Q: What does r2SCAN+SOC give for Au₂SbTe [P6̄m2]?
A: The cell volume per atom is 24.2 A^3/atom.

Q: What does DFT (PBEsol) give for Y₂SnC [R3̄m]?
A: The cell volume per atom is 21.8 A^3/atom.

Task: estimate the DFT-LDA result for LaYO₃ (lanthanum yttrium oxide) [P6̄m2].
Answer: calculated band gap 1.65 eV

Q: What does DD-r2SCANH give for CsRbCd₂P₂ [P4mm]?
A: The calculated band gap is 1.46 eV.

Task: estimate the HSE06 hybrid DFT result for Ag₂Cu₂InSn [I4mm].
Answer: minimum optical phonon frequency ω_min at the Γ point (imaginary modes negative) 56.36 cm-1

Q: What does DFT (PBEsol) give for Ti₆In₂N [Fm3̄m]?
A: The density of electronic states g(E) within roughly 0.2 eV on either side of the Fermi level is 1.469 states/eV per atom, the C11 is 136.3 GPa, the C12 is 141.3 GPa and the C44 is 79.67 GPa.

As measured, unstrained Ti (P63/mmc) has a band gap of 0 eV (a metal, no gap).
Q: What does AM05 give for Ti (titanium) [P6/mmm] (+2.4% [11̄00] uniaxial strain, lateral dimensions fixed)?
A: The calculated band gap is 0.00 eV.

Q: What does DFT (PBEsol) give for InAl₂PAs₂ [I4̄m2]?
A: The minimum optical phonon frequency ω_min at the Γ point (imaginary modes negative) is 62.61 cm-1.

Q: What does MACE-MPA-0 (machine-learned potential) give for Pb₃Cd₂S₃Te₂ [R3m]?
A: The G_VRH is 9.56 GPa, the Young's modulus (Voigt–Reuss–Hill average) is 26.91 GPa, the C11 is 57.30 GPa, the C12 is 48.70 GPa, the C13 is 38.13 GPa and the C33 is 69.39 GPa.

Task: estimate the MGGAC result for FePdCu₂ [P4mm] (+2% [100] uniaxial strain, lateral dimensions fixed).
Answer: density of electronic states g(E) within roughly 0.2 eV on either side of the Fermi level 0.519 states/eV per atom, average band velocity magnitude at E_F 4.763 10⁵ m/s, DOS spin polarization near E_F -46.67 % and largest single-site spin moment (m_max) 3.218 μ_B

Task: estimate the WC result for SnGe3Se8 [C2].
Answer: E_f -0.23 eV per atom

Task: estimate the MACE-MPA-0 (machine-learned potential) result for Ge₄MgSSe₄ [R3m].
Answer: E_f -0.41 eV per atom

Task: estimate the PET-OMat-S (machine-learned potential) result for LaRhGe [P4/nmm] (remark: without LO-TO splitting).
Answer: highest-frequency Γ mode without LO–TO splitting 209 cm-1

Q: What does r2SCAN meta-GGA give for Hf₂GaPb₃ [P4̄m2] (under 3 GPa)?
A: The density of electronic states g(E) within roughly 0.2 eV on either side of the Fermi level is 0.572 states/eV per atom.

Task: estimate the PET-OMAD-S (machine-learned potential) result for TiNbCu2 [P4/mmm].
Answer: G_VRH 50.33 GPa, Young's modulus (Voigt–Reuss–Hill average) 135.6 GPa, C11 186.3 GPa, C12 122.2 GPa, C13 122.5 GPa and C33 226.9 GPa

Task: estimate the r2SCAN meta-GGA result for Cs₃K₃BrCl₂I₃ [Cm].
Answer: calculated density 3.256 g/cm3, avg. NN distance r_NN 3.404 Å, cell parameter a 8.617 Å, b-axis length 14.92 Å, cell parameter along the c axis 8.793 Å and conventional unit-cell parameter β 109.1 degrees

Q: What does HSE06 hybrid DFT give for Ca₄TeSeF₄ [Cmmm] (+2% (001) biaxial strain)?
A: The largest F–ligand distance in the first coordination shell is 2.356 Å and the (001) out-of-plane strain is -1.543 %.

Q: What does r2SCAN meta-GGA give for Rb3KI4 [Cmmm] (-3% biaxial strain in the (001) plane)?
A: The E_strained − E_unstrained is 6.030 meV atom⁻¹ and the direction-averaged in-plane stress σ_ip (positive for tension) is -0.694 GPa.

Q: What does r2SCAN+D3(BJ)-ATM give for BaSnTeO₆ [P6̄c2]?
A: The harmonic average of the effective mass of holes over crystal directions is 1.939 m₀.

Q: What does r2SCAN meta-GGA give for Mo₃S₄Se₂ [Cm] (keeping the Hf₃S₄Se₂ lattice)?
A: The magnetic moment per atom is 0.24 Bohr magnetons per atom.

Q: What does HSE06 hybrid DFT give for Ge7C [Pmm2]?
A: The Debye temperature from elastic constants is 419.6 K.

When Si0.5Ge0.5 (diamond-type random alloy, Fd-3m) is measured, the highest zone-centre phonon is 490 cm⁻¹ (film, 300 K, Raman scattering).
Task: estimate the DFT (PBEsol) result for SiGe [P3m1] (+1.5% (0001) biaxial strain) (remark: without LO-TO splitting).
Answer: highest-frequency Γ mode without LO–TO splitting 404 cm-1

Q: What does r2SCAN meta-GGA give for Rb₂SbF₅ (rubidium pentafluoroantimonate) [Cmcm]?
A: The static relative permittivity is 6.9.

Q: What does HSE06 hybrid DFT give for LiCu₂BiS₄ [I4̄2m] (+0.75% (001) biaxial strain)?
A: The cell volume per atom is 21.2 A^3/atom.

In experiments on MoN (P63mc) at ambient pressure, the band gap is 0 eV (a metal, no gap).
Task: estimate the HSE06 hybrid DFT result for MoN [P63/mmc] (at 6 GPa).
Answer: calculated band gap 0.00 eV

Task: estimate the DFT (PBEsol) result for Zr6InSi [Pm-3] (remark: doubtful).
Answer: ρ(300 K) 99.2 μΩ cm

Task: estimate the BEEF-vdW result for Ba₃SrNi₄Si₄ [I4mm].
Answer: cell volume per atom 26.4 A^3/atom

Q: What does HSE06+D3 give for LuHAt2 [P63/mmc] (at 2 GPa)?
A: The calculated min. direct gap is 3.464 eV.

Q: What does DFT (PBEsol) give for SrNb₂Au₂ [I4/mmm]?
A: The cell volume per atom is 21.5 A^3/atom.

Task: estimate the PBEsol+SOC result for SnGe [P6₃mc] (under uniaxial strain of +1% in the [0001] direction).
Answer: density of electronic states g(E) within roughly 0.2 eV on either side of the Fermi level 0.051 states/eV per atom

Q: What does HSEsol+SOC give for NaScCuAgCl6 [R3]?
A: The cell volume per atom is 22.7 A^3/atom.

Task: estimate the HSE06 hybrid DFT result for ZnPbAs₂ [I4̄2d] (keeping the ZnGeAs₂ lattice).
Answer: calculated band gap 0.37 eV